Simulation summary

Calculations on ordered In0.5Ga0.5P in P3m1 (1:1 superlattice) with MACE-MPA-0+D3(BJ) (machine-learned potential) yield a bulk modulus K of 74 GPa.
With r2SCAN meta-GGA, we obtain for ordered Hf0.5Ti0.5Ir in Pmma (4:4 superlattice) a mean interatomic distance between titanium and its 12 nearest neighbouring atoms of 2.804 Å.
Calculations on Nb2NiPt in Pmm2 (1:1 superlattice) with revTPSS yield a D(E) averaged from about 0.4 eV below to about 0.4 eV above EF of 0.945 states/eV per atom.
With DFT-LDA, we obtain for Ca2La2Zn2Al in R-3m (2 + 2 superlattice) a D(E) averaged from about 0.4 eV below to about 0.4 eV above EF of 1.074 states/eV per atom.
With DFT-LDA, we obtain for AgC2N3 in Cmcm (remark: doubtful: it includes the strain energy of another functional's geometry) a heat of formation of 0.35 eV per atom.
With DFT (PBEsol), we obtain for WPt2Co in Cmcm a net magnetic moment μ of 0.10 μ_B/atom.
Calculations on ordered Hf0.5Ti0.5Cr2 in Pmma (2:2 superlattice) with MS-B86bl yield a D(E) averaged from about 0.4 eV below to about 0.4 eV above EF of 0.692 states/eV per atom.
Calculations on Hf4ZnSn in P4/mmm (1 + 1 superlattice) with DFT-LDA yield an atomic volume of 19.6 Å^3/atom.
With PBEsol+DMFT, we obtain for RuNi in P4/nmm a largest persistent d-electron local moment in the paramagnet of 0.159 μB, a maximum equal-time d-shell moment of 1.590 μB and a quasiparticle mass renormalization of 1.522.
With MACE-MPA-0 (machine-learned potential), we obtain for MgNbFe2 in Fm-3m a Poisson's ratio from the Hill-averaged bulk and shear moduli of 0.293, a vL (polycrystal) of 6.188 km s⁻¹, a transverse elastic wave velocity in the polycrystal of 3.345 km s⁻¹ and an elastic Debye temperature θD of 458.6 K.
With HSE06 hybrid DFT, we obtain for CoIrAl2 in P4/mmm (1 + 1 superlattice) a D(E) averaged from about 0.4 eV below to about 0.4 eV above EF of 0.222 states/eV per atom, a spin polarization ratio near the Fermi energy of -0.94 % and a maximum atom-resolved spin moment of 1.162 μB.
In experiments on CaAg2 (Imma), the volume is 23.05 Å³/atom (diffraction). With SevenNet-0 (machine-learned potential), we obtain for CaAg2 in P6/mmm an atomic volume of 24.1 Å^3/atom.
Calculations on Nb2Al3Pt3 in Pmmn (2:2 superlattice) with HSE06 hybrid DFT yield a heat of formation of -0.68 eV per atom.
Calculations on Zr3Ta3Al2 in R32 with MACE-MPA-0 (machine-learned potential) yield a heat of formation of -0.15 eV per atom.
Calculations on ordered Hf0.5Ti0.5GeO4 in I-4 (1:1 superlattice) with PBEsol0 yield a calculated band gap of 5.04 eV.
Calculations on CoAgPtNiAl4 in Pmmm (1 + 1 superlattice) with rVV10 yield a net magnetic moment μ of 0.06 μ_B/atom.
Calculations on Ta2WFe in P4/mmm with DFT (PBEsol) yield a modulus of elasticity (Hill average) of 222.8 GPa, an elastic stiffness constant C11 of 375.0 GPa, an elastic stiffness constant C12 of 191.6 GPa, an elastic stiffness constant C13 of 168.6 GPa, an elastic stiffness constant C33 of 413.3 GPa and an elastic stiffness constant C44 of 72.47 GPa.
With HSE06 hybrid DFT, we obtain for TaFe2Ni2Zn in Imm2 (1 + 1 superlattice) a net magnetic moment μ of 1.08 μ_B/atom.
Experiment gives NiMn (Pm-3m) a volume of 13.23 Å³/atom (diffraction). Calculations on B2 NiMn in Pm-3m with HISS yield an atomic volume of 13.0 Å^3/atom.
Calculations on ScSbIn2O6 in R3 (1 + 1 superlattice) with r2SCAN meta-GGA yield an atomic volume of 13.1 Å^3/atom.
With r2SCAN meta-GGA, we obtain for La2CuAuIn2Ga4 in Pmm2 (2:2 superlattice) a heat of formation of -0.62 eV per atom.
Calculations on Ir2Co2SiGe in P4/nmm (2 + 2 superlattice) with r2SCAN meta-GGA (remark: doubtful: the cells may be in different spin or electronic states, so their differences needn't come from the stated change) yield a R(589 nm) of 54.19 %, an index of refraction at 589 nm of 3.605, a k at 589 nm of 3.204, an index of refraction at 193 nm of 1.957 and a k at 193 nm of 2.113.
Calculations on Zr3Au2In in P4/mmm with BEEF-vdW yield an atomic volume of 20.9 Å^3/atom.
Calculations on Hf2ZrN in Cmmm with PET-OMAD-S (machine-learned potential) yield a heat of formation of -1.01 eV per atom.